Crystal; Symmetry; Case; Functional; Result; expt.
Hf4PtCo; P4/mmm; -; rMS-RPBEl; magnetic moment 0.1 Bohr magnetons per atom; -
Sc2Te3 (scandium sesquitelluride); C2/c; at 6 GPa; GGA-PBEsol; volume per atom 26 Å³/atom; Sc2Te3 (Fddd) at ambient pressure: volume = 29.41 Å³/atom (298 K, diffraction)
Au2P2Se3S; Cm; -; MS-B86bl; mean density of states in a window of roughly ±0.4 eV centred on EF 0.136 states/eV per atom; -
Al5P2AsSb2; R3m; -2% biaxial strain in the (0001) plane; r²SCAN; computed direct band gap 1.000 eV; -